{"formula": "lithium metatitanate", "sg": "Immm, No. 71", "xc": "DFT-PBEsol", "cell parameter a [Å]": 2.907, "lattice parameter b [Å]": 3.944, "c-axis length [Å]": 8.888}
{"formula": "t-zirconium(IV) oxide", "xc": "rigid-ion Morse (force field)", "remark": "doubtful", "cell volume per atom [Å³ per atom]": 11.0, "observed": "volume 11.16 Å³/atom (diffraction)"}
{"formula": "MgZnSnGeO6", "sg": "R3", "xc": "rigid-ion Morse (force field)", "Hill shear modulus [GPa]": 73.64, "VRH-averaged elastic modulus E [GPa]": 191.7, "C11 [GPa]": 329.6, "C12 [GPa]": 129.1, "C13 [GPa]": 78.79, "C33 [GPa]": 246.6}
{"formula": "(100)-oriented Zr4CP4 surface", "sg": "I4/mmm, No. 139", "case": "film 9.2 angstroms in thickness", "xc": "HSE06+D3(BJ)", "VBM depth below vacuum [eV]": 4.54}
{"formula": "half-Heusler NiMnSb", "case": "Ni-site Cu, 12.5% Cu-doped", "xc": "AM05", "remark": "doubtful: the average over energy may be far from the value at the Fermi level itself, and can even change the other way", "spin polarisation near the Fermi level [%]": 50.29}
{"formula": "Si2AsP3O14", "sg": "P1, No. 1", "xc": "DFT-PBEsol", "electron effective mass m* [m_e]": 0.73}
{"formula": "tetradymite-type Sb2SeTe2", "sg": "R-3m", "case": "sheet, 1 layer", "xc": "r²SCAN+D4", "electron affinity (EA) [eV]": 4.13}
{"formula": "aluminum monophosphide", "sg": "Imm2, No. 44", "case": "P-site S, doped at 1 in 16, biaxially strained by +0.8% in the (110) plane", "xc": "WC", "remark": "doubtful: it includes the strain energy of another functional's geometry", "substitutional energy [eV]": 0.15}
{"formula": "(100)-oriented h-TiAl2 surface", "case": "film 11.8 angstroms in thickness", "xc": "DFT-PBEsol", "DOS within ~0.2 eV of EF [states/eV per atom]": 0.647}
{"formula": "TiTaAl4", "sg": "Amm2, No. 38", "case": "Al-site Ga (site 2 of 4), 1/24 substitution", "xc": "DFT-PBEsol", "cell parameter a [Å]": 3.964, "lattice parameter b [Å]": 3.896, "c-axis length [Å]": 12.16, "average nearest-neighbor distance at the 12-coordinate dopant site [Å]": 2.796, "relative change in mean atomic volume [%]": -0.113}
{"formula": "CuBiOTe", "sg": "P4/nmm, No. 129", "case": "neutral Bi-on-Te antisite, vs. pure elements, 32 atoms/cell", "xc": "MACE-MPA-0 (machine-learned potential)", "ΔEf [eV]": 1.22}
{"formula": "(110)-oriented CsCl-type iron monoaluminide surface", "case": "film 6.0 angstroms in thickness", "xc": "DFT-PBEsol", "total magnetic moment per atom [Bohr magnetons per atom]": 0.77}
{"formula": "(0001)-oriented beta-trisilicon tetranitride surface", "case": "film 7.3 angstroms in thickness", "xc": "non-SCC DFTB (tight binding)", "γ_surf [J/m2]": 1.63, "observed": "Si3N4 (phase not stated): mean surface energy 1.8 J/m² (clean powder)"}
{"formula": "ordered SnS1.5Se0.5", "sg": "Cm, No. 8", "case": "freestanding sheet, 1L", "xc": "r²SCAN+D3(BJ)", "calculated E_gap [eV]": 1.46}
{"formula": "ordered Mg0.2Zn0.8S", "sg": "Imm2, No. 44", "xc": "MACE-MPA-0 (machine-learned potential)", "formation energy [eV/atom]": -0.93}
{"formula": "PdPtSTe", "sg": "R3m", "xc": "optB88-vdW", "cell volume per atom [Å³ per atom]": 21.0}